crystal	symmetry	system	theory	remark	result	lab value
MgZn5CdTe7	Cm	-	DD-r2SCANH	-	calculated smallest direct gap 2.322 eV	-
GeLi₂Se₂Te	Imm2	(001)-plane biaxial strain: -1.5%	r2SCAN meta-GGA	-	volume 25.5 Å³/atom	-
SnTi₂	P6₃/mmc	under an applied pressure of 8 GPa	PET-MAD-S 1.6 (machine-learned potential)	-	lowest optical phonon at the zone centre (negative if imaginary) 88.53 cm⁻¹	-
NbRe₂V	Fm3̄m	-	rev-vdW-DF2	-	formation energy -0.25 eV/atom	-
InO₄V	I4₁/a	-	HSE06 hybrid DFT	-	volume 10.9 Å³/atom	InO4V (Cmcm): volume 13.53 Å³/atom (diffraction)
La2AlSi2	Immm	-	DFT (PBEsol)	-	lowest optical phonon at the zone centre (negative if imaginary) 92.09 cm⁻¹; electron-phonon coupling constant λ 0.765; electrons' mean free path at 300 K 3.520 nm	-
AgSTl	P6̄m2	-	r2SCAN meta-GGA	-	formation energy -0.29 eV/atom	AgSTl (phase not stated): formation enthalpy -73.3 kJ/mol (298 K, EMF)
ZrV3C4	Pm-3m	-	PET-OMAD-S (machine-learned potential)	-	longitudinal speed of sound in a polycrystal 8.974 km/s; transverse speed of sound in a polycrystal 5.227 km/s; elastic Debye temperature 807.2 K	-
Pt₂RhSc	P4/mmm	-	PET-OMat-S (machine-learned potential)	-	lowest optical phonon at the zone centre (negative if imaginary) 117.2 cm⁻¹	-
GaSc₃Zn₂	P3̄m1	+1.6% (0001) biaxial strain, out-of-plane dimension fixed	DFT (PBEsol)	-	lowest optical phonon at the zone centre (negative if imaginary) 99.11 cm⁻¹	-
AlAsB₃P₃	Amm2	-	DFT-LDA	-	formation energy -0.09 eV/atom	-
Pb2HgSnSe4	R-3m	-	HSE06 hybrid DFT	-	volume 27.3 Å³/atom	-
LiAlSi	F-43m	-	PET-OMAD-S (machine-learned potential)	-	bulk modulus 67 GPa	-
AgTe₂Y	P2/m	-	rev-vdW-DF2	doubtful: it includes the strain energy of another functional's geometry	formation energy -0.89 eV/atom	-
C₃HfMoTi	P3m1	-	MS-B86bl	-	density of states within about 0.4 eV of the Fermi level 0.354 states/eV per atom	-
GeNbTa	Fmmm	uniaxial [001] strain of +2%	HSE06 hybrid DFT	-	volume 16.9 Å³/atom	-
Ag₂BaS₄Si	I4̄2m	-	AM05	-	electron effective mass 0.23 m_e	-
Ga₃Si₄Zn	Imm2	-	DFT (PBEsol)	-	density of states within about 0.2 eV of the Fermi level 0.390 states/eV per atom	-
PdV	P4/mmm	-	r2SCAN meta-GGA	-	density of states within about 0.2 eV of the Fermi level 0.895 states/eV per atom; mean Fermi velocity 3.966 10⁵ m/s	-
ordered InP₀.₈Sb₀.₂	R3m	-	GFN1-xTB (tight binding)	without LO-TO splitting	highest zone-center phonon 344 cm-1	-
CsSe₄TlY₂	P6̄m2	uniaxial [0001] strain of -1%	optB88-vdW	-	volume 30.5 Å³/atom	-
AuLaZn₂	R3m	-	MACE-MPA-0 (machine-learned potential)	-	shear modulus (Hill average) 20.58 GPa; Young's modulus (Hill average) 55.16 GPa; elastic constant C11 89.85 GPa; elastic constant C12 40.39 GPa; elastic constant C13 46.24 GPa; elastic constant C33 72.68 GPa	-
A15 V3Au	Pm-3n	on the lattice of V3Ga	DFT (PBEsol)	without LO-TO splitting	highest zone-center phonon 269 cm-1	-
MgRh2	Fd-3m	-	r2SCAN meta-GGA	-	formation energy -0.25 eV/atom	-
AlAgCu4	F-43m	-	DFT (PBEsol)	-	density of states within about 0.2 eV of the Fermi level 0.422 states/eV per atom	-
BaF₆Ir	R3̄m	+1.5% (112̄0) biaxial strain, out-of-plane dimension fixed	DFT (PBEsol)	without LO-TO splitting	highest zone-center phonon 602 cm-1	-
AsSc₃Se₃Te₃	R3m	-	rVV10	-	volume 27.3 Å³/atom	-
YPtGe3	I4mm	-	DFT-LDA	-	density of states within about 0.2 eV of the Fermi level 0.294 states/eV per atom	-
O₃Sn₂	P2₁/c	-	r2SCAN meta-GGA	-	density 6.762 g/cm³; mean distance to the nearest neighbour 2.079 Å; lattice constant a 7.401 Å; lattice constant b 5.403 Å; lattice constant c 7.685 Å; β of the conventional cell 114.2 °	-
IrPtCu2Al4	P3m1	-	HSE06 hybrid DFT	-	calculated band gap 0.00 eV	-
YPd2Al	P63/mmc	+2.25% shear strain between [11-20] and [1-100]	DFT (PBEsol)	-	density of states within about 0.2 eV of the Fermi level 0.559 states/eV per atom; energy relative to the unstrained cell 1.093 meV/atom; shear stress 0.853 GPa	-
Mg2Zn3O5	I-4m2	-	r2SCAN meta-GGA	-	electron effective mass 0.28 m_e	-